Computed values

Within rigid-ion Morse (force field), zirconium(IV) silicate [F-43m, cubic] is found to have a lowest optical-branch frequency at the BZ center (negative for an imaginary mode) of 75.07 cm-1.
Mo6PtAl [P-4m2, tetragonal] (uniaxially strained by -3% along [100]) was studied in GGA-PBEsol, where its volume per atom equals 14.9 Å^3/atom.
Bi2YAlO6 [P4/mmm, tetragonal] was studied in r²SCAN, where its heat of formation equals -1.93 eV per atom.
wurtzite aluminium nitride (-1% isotropic strain within the (0001) plane) was studied in GGA-PBE, where its strain energy Es equals 3.097 meV atom⁻¹ and its ⟨σ∥⟩ (tension positive) equals -4.627 GPa.
Within WC, GdIr3 [Pm-3m, cubic] is found to have a magnetic moment per atom of 1.70 Bohr magnetons per atom.
Within GGA-PBE, NiFe [P2/m, monoclinic] is found to have an average DOS within approximately ±0.2 eV of the Fermi level of 0.815 states/eV per atom, a spin polarisation near the Fermi level of -60.01 % and a maximum site-projected spin moment of 2.651 Bohr magnetons. In the lab, Fe0.5Ni0.5 (alloy, Fm-3m) shows an ordered moment of 2.54 μB (single crystal, for Fe, 300 K, disordered, neutron scattering).
A nanosheet of ordered W0.5Mo0.5S2 (under an in-plane biaxial strain of +1%) was studied in MACE-MPA-0+D3(BJ) (machine-learned potential), where its strain energy Es equals 3.490 meV atom⁻¹ and its mean normal membrane stress (tension positive) equals 1.881 N/m.
Na6S5O [P3] (+2% uniaxial strain along [1-100]) was studied in GGA-PBEsol, where its strain energy Es equals 1.008 meV atom⁻¹ and its longitudinal stress in uniaxial tension (+) or compression (−) equals 0.760 GPa.
copper magnesium tin sulfide [P-3m1, trigonal] (at 4 GPa) was studied in GGA-PBE, where its dilatation ΔV/V equals -8.779 %.
Within LDA, GeSi3C3Sn [P3m1, trigonal] (uniaxially strained by -0.8% along [11-20]) is found to have a calculated band gap Eg of 0.00 eV.
Within GGA-PBE, D022 niobium trialuminide [I4/mmm, tetragonal] is found to have an average DOS within approximately ±0.2 eV of the Fermi level of 0.136 states/eV per atom, a directionally averaged bare plasma frequency of 1.630 eV, a direction-averaged ρλ of 68.73 10⁻¹⁶ Ω m² and a ρλ perpendicular to the c-axis of 78.43 10⁻¹⁶ Ω m².
Ti2TaVS8 [Cmm2, orthorhombic] (+0.5% isotropic strain within the (100) plane) was studied in GGA-PBEsol, where its length of lattice vector a equals 8.198 Å, its cell parameter along the b axis equals 8.311 Å, its lattice parameter c equals 6.633 Å, its crystal density equals 4.293 g cm⁻³, its mean NN distance equals 2.336 Å and its shortest center-to-vertex distance in the V coordination polyhedron equals 2.286 Å.
InGaAlP3 [Cm] (+1.5% biaxial strain in the (100) plane) was studied in HSE06@PBE, where its calculated smallest direct gap equals 2.046 eV.
Within r²SCAN, ordered Si2.25Ge0.75N4 [P1, triclinic] ((100) in-plane biaxial strain of -1.5%, no out-of-plane cell relaxation) (remark: without LO-TO splitting) is found to have a highest optical phonon frequency at Γ of 1068 cm-1.
Within PET-OMat-S (machine-learned potential), FeNiO2 [P2/m] (remark: doubtful) is found to have a volume per atom of 10.0 Å^3/atom.
Within GGA-PBEsol, Mg2GeZnS4 [P4mm, tetragonal] is found to have a calculated band gap Eg of 0.00 eV.
Within PW91, Na2HgO2 [I4/mmm, tetragonal] (+2.4% isotropic strain within the (001) plane) (remark: doubtful) is found to have a hole conductivity effective mass (directional harmonic mean) of 1.979 m₀.
Within HSE06@PBE, ordered Mg0.5Zn0.5O [Pmn2_1, orthorhombic] is found to have a calculated smallest direct gap of 3.530 eV. Measurements on Mg0.5Zn0.5O (alloy, P63mc) find a band gap of 4.5 eV (film).
Within r²SCAN, Na2MnTlF7 [Ima2, orthorhombic] is found to have a calculated Eg sampled on the k-grid (possibly larger than the full-zone gap, set to 0 when less than 0.1 eV) of 0.36 eV.
Within r2SCAN+D3(BJ), lanthanum hexaboride [Pm-3m, cubic] (at 5 GPa) is found to have an average DOS within approximately ±0.2 eV of the Fermi level of 0.116 states/eV per atom.
Within GGA-PBEsol, hcp Sc [P63/mmc] is found to have a volume per atom of 23.6 Å^3/atom. In the lab, it shows a volume of 24.81 Å³/atom (diffraction).
Tl3ZnCl5 [I4/mcm] was studied in LDA (remark: doubtful), where its hole conductivity effective mass (directional harmonic mean) equals 1.247 m₀.
alpha-SnSe [Pnma] was studied in PBE0@PBE, where its calculated smallest direct gap equals 1.724 eV. In experiments on SnSe (Pnma), the smallest direct gap is 1.06 eV (orthorhombic layered, single crystal, 300 K, spectroscopic ellipsometry).
Within GGA-PBE, Co5Rh [Pmm2] is found to have a magnetic moment per atom of 1.50 Bohr magnetons per atom.